Computed values

| crystal | space group | case | theory | remark | result | observed |
|---|---|---|---|---|---|---|
| (110)-oriented chalcopyrite cadmium germanium diarsenide surface | - | film thickness 8.6 Å | r2SCAN | - | calculated lowest direct bandgap 1.022 eV | bulk CdGeAs2 (I-42d): band gap 0.57 eV |
| nickel | No. 225 | substitutional Au dopant, 1/27 substitution | r2SCAN | - | mean density of states in a window of roughly ±0.4 eV centred on EF 1.170 states/eV per atom; spin polarisation near the Fermi level -74.27 %; max. atomic spin moment ms 0.776 μ_B | - |
| (101)-oriented dicobalt boride surface | No. 140 | film thickness 8.0 Å | PBEsol | - | work function 4.8 eV | - |
| TiMoAl10 | No. 149 | Hg atom occupying an Al lattice site (site 4 of 5), 1/30 substitution | PBE | doubtful | mean density of states in a window of roughly ±0.4 eV centred on EF 0.520 states/eV per atom | - |